- NbTlOF$_4$ in C2, no. 5: HISS (remark: doubtful) mean electron effective mass 1.67 electron masses
- MgZn3S3Te in P3m1, neutral Te vacancy (next to 4 Zn), 48-atom cell, from the pure elements: DFT-LDA (remark: doubtful: it includes the strain energy of another functional's geometry) formation energy 2.8 eV
- HgO in C2/c, no. 15: r2SCAN+D3(BJ) volume 16 Å³ per atom [experimental value: HgO (Imm2): volume = 16.13 Å³/atom (diffraction)]
- YSi3 in I4/mmm, As substituting for Si (site 2 of 2), 1 in 24: r2SCAN+rVV10 density of states within about 0.4 eV of the Fermi level 0.342 states/eV per atom
- Mo$_4$WNb$_2$Ta in P2/m, no. 10: r2SCAN+SOC volume 16 Å³ per atom
- Ti$_2$ZnMnO$_6$ in R3, no. 146, v$_\text{Zn}^{0}$, pure-element reservoirs, 40-atom supercell: GGA-PBEsol formation energy 1.4 eV
- antifluorite Mg$_2$Ge in Fm$\bar{3}$m, no. 225: PET-MAD-S 1.6+D3(BJ) (machine-learned potential) volume 21 Å³ per atom
- SnAu$_2$SrSe$_4$ in I222, no. 23: GGA-PBEsol lattice constant a 6.800 Å, lattice constant b 7.898 Å, lattice constant c 8.056 Å, density 7.032 g/cm³, mean distance to the nearest neighbour 2.564 Å, shortest distance between two atoms 2.459 Å
- La5P4As in Immm: HISS+SOC calculated smallest direct gap 0.617 eV
- VZrHfS$_6$ in R3, no. 146: r2SCAN+D3(BJ) density of states within about 0.4 eV of the Fermi level 0.346 states/eV per atom, spin polarisation near the Fermi level 84.51 %, largest spin moment on one atom 1.179 μB
- CaSrGe in F$\bar{4}$3m, no. 216, Na$_\text{Ca}$, 1 in every 8 substituted: r²SCAN (remark: doubtful) calculated widest gap near the Fermi level 0.622 eV
- ordered SrPb$_2$I$_{5.5}$Br$_{0.5}$ in Pm, no. 6: HSE hole mass (harmonic mean over directions) 0.939 m_e
- Zn$_2$Ba$_3$Ge$_4$ in C2/m, no. 12, (1 1 0)-oriented surface, 8.2-Å-thick slab: GGA-PBEsol density of states within about 0.2 eV of the Fermi level 0.586 states/eV per atom
- In$_2$AuPd$_8$ in C2/m, no. 12, (1 1 0)-oriented surface, 7.7-Å-thick slab: SG4 (remark: doubtful: it includes the strain energy of another functional's geometry) surface energy 1.8 J/m²
- ordered TiPdIn$_{0.5}$Ga$_{0.5}$ in P$\bar{6}$m2, no. 187, Mg$_\text{Ti}$, 1 in every 12 substituted: r²SCAN density of states within about 0.4 eV of the Fermi level 0.622 states/eV per atom
- ScInGaAl2N5 in C2221: PET-MAD-S 1.6 (machine-learned potential) bulk modulus 176 GPa
- Sn$_2$Ti$_2$ZrS$_{10}$ in P3m1, no. 156, P$_\text{S}$ (site 6 of 10), 1 in every 30 substituted: HSE06+D3(BJ) (remark: doubtful: a hybrid seldom loses a moment, so this one has probably kept a false state from its start) calculated widest gap near the Fermi level 0.910 eV, calculated gap between filled and empty levels 0.000 eV, net spin moment of the cell 0.000 μB, largest spin moment on one atom 0.000 μB
- stannite SnCdAg$_2$Se$_4$, P$_\text{Se}$, 1 in every 20 substituted: HSE lattice constant a 5.983 Å, lattice constant c 12.52 Å, mean distance from the doped site to its 4 nearest neighbours 2.486 Å, change in volume per atom -0.891 %
- NiIr$_4$ in I4/m, no. 87, (1 0 0)-oriented surface, 11.9-Å-thick slab: HSE calculated band gap 0.0 eV
- NbAs$_2$ in C2/m, no. 12, (1 0 0)-oriented surface, 4.1-Å-thick slab: r²SCAN work function 5.1 eV
- TiTaV2O6 in R3: HSE (remark: doubtful) largest spin moment on one atom 2.530 μB
- AgAuMg$_2$, thin (110)-oriented layer, ~9 Å thick, outermost Ag replaced by Cu: TM (remark: doubtful) density of states within about 0.2 eV of the Fermi level 0.361 states/eV per atom
- NbBiBa$_2$O$_6$ in I4/m, no. 87, Nb$_\text{Bi}^{0}$, supercell of 40 atoms: GGA-PBEsol (remark: doubtful: the moment doesn't fit the electron count, so bands are partly filled on this k-mesh) calculated widest gap near the Fermi level 1.524 eV, calculated gap between filled and empty levels 0.000 eV [experimental value: NbBiBa2O6 (double perovskite, R-3): band gap = 2.8 eV (film, 300 K, UV-vis-NIR absorption)]
- Pd$_4$Pt$_2$Fe$_4$CrMn in P$\bar{1}$, no. 2: r²SCAN net magnetic moment 1.8 μB per atom
- LiI in Fm-3m, (110) surface, 4.2 Å film: GGA-PBEsol electron affinity 2.1 eV [experimental value: LiI (Fm-3m): electron affinity = 1.4 eV]
- Pd$_9$MnCr$_2$ in P4/mmm, no. 123: r²SCAN lattice constant a 3.896 Å, lattice constant c 11.69 Å
- GaIn$_5$N$_3$PAs$_2$ in Cm, no. 8: HSE density of states within about 0.4 eV of the Fermi level 0.074 states/eV per atom
- Ga$_6$P$_2$As$_3$Sb in Cm, no. 8, (0 1 0)-oriented surface, 17.9-Å-thick slab: GGA-PBEsol electron affinity 4.0 eV
- Hf2ZrS4Te2 in P-3m1: r2SCAN+D3(BJ) density of states within about 0.4 eV of the Fermi level 0.211 states/eV per atom
- Au$_9$Mg$_2$ in C2/m, no. 12, (0 0 1)-oriented surface, 12.4-Å-thick slab: GGA-PBEsol surface energy 1.3 J/m²
- CrMo$_4$Ta$_3$ in P4/mmm, no. 123, (1 1 0)-oriented surface, 8.9-Å-thick slab: r²SCAN work function 4.6 eV
- InIr$_4$Sc$_5$ in P4/mmm, no. 123: PET-OMat-S (machine-learned potential) shear modulus (Hill average) 56.83 GPa, Young's modulus (Hill average) 145.4 GPa, elastic constant C11 223.8 GPa, elastic constant C12 73.97 GPa, elastic constant C13 74.77 GPa, elastic constant C33 129.6 GPa